Simulation summary

## intermetallic SrMgZn<sub>5</sub> (I-4m2)
r²SCAN results
resistivity from phonons at 300 K (in the basal plane): 21.38 μΩ cm
resistivity from phonons at 300 K (along c): 19.40 μΩ cm
electron-phonon coupling constant λ: 0.483
electrons' mean free path at 300 K: 8.602 nm

## TiRu2RhAl2 (Cmmm), +1.2% uniaxial strain along [010]
r²SCAN results
volume: 13.7 Å³ per atom

## intermetallic Mg<sub>3</sub>Sc<sub>3</sub>Zn<sub>2</sub>Al (P-62m), on the lattice of Mg3Y3Zn2Al
r²SCAN results
resistivity from phonons at 300 K (in the basal plane): 97.14 μΩ cm
resistivity from phonons at 300 K (along c): 23.41 μΩ cm
electron-phonon coupling constant λ: 0.379
electrons' mean free path at 300 K: 4.646 nm

## smithsonite (ZnCO3) (R-3c), at 6 GPa
HSE06 results
theoretical band gap: 5.93 eV

## orthorhombic PbBr<sub>2</sub>, at 4 GPa
HSE06 results
theoretical band gap: 4.02 eV
lab value: PbBr2 (Pnma) at ambient pressure: optical gap 3.97 eV (8 K, polarized reflectance)

## Cs<sub>3</sub>AsO<sub>4</sub> (P6<sub>3</sub>)
GAM results
mean electronic relative permittivity: 2.489
long-wavelength refractive index (mean over directions): 1.577
birefringence (extraordinary less ordinary index): 0.009

## intermetallic Zr<sub>8</sub>MgAl (P4/m)
PET-OMat-S (machine-learned potential) results
volume: 22.3 Å³ per atom

## intermetallic PtPd (P-6m2)
PET-OMAD-S (machine-learned potential) results
volume: 14.8 Å³ per atom

## LiBaP (lithium barium phosphide) (P6<sub>3</sub>/mmc)
N12-SX results
theoretical band gap: 1.68 eV

## Rb<sub>2</sub>AuCuSe<sub>2</sub> (rubidium gold copper selenide) (C2/m)
evGW0@r²SCAN results
theoretical smallest direct gap: 2.491 eV

## LiAgCdSiSe<sub>3</sub>Te (P1)
PBEsol results
remark: without LO-TO splitting
highest zone-center phonon: 410 cm⁻¹

## intermetallic W<sub>3</sub>Mo<sub>6</sub>MnCr<sub>2</sub> (Imm2)
MACE-MPA-0 (machine-learned potential) results
bulk modulus: 306 GPa

## BaRh2Ga (R-3m)
PBEsol results
volume: 23.1 Å³ per atom

## YVOSe2 (C2/m), at 5 GPa
PBEsol results
density of states within about 0.2 eV of the Fermi level: 0.703 states/eV per atom
spin polarisation near the Fermi level: 93.37 %
largest spin moment on one atom: 1.678 μB

## TiGe (P213)
BEEF-vdW results
theoretical band gap: 0.00 eV

## TiNiSi<sub>2</sub> (titanium nickel silicide) (P4/nmm)
PET-OMat-S (machine-learned potential) results
elastic constant C44: 115.6 GPa
Poisson's ratio (Hill average): 0.221
longitudinal speed of sound in a polycrystal: 7.182 km/s
transverse speed of sound in a polycrystal: 4.301 km/s
elastic Debye temperature: 597.1 K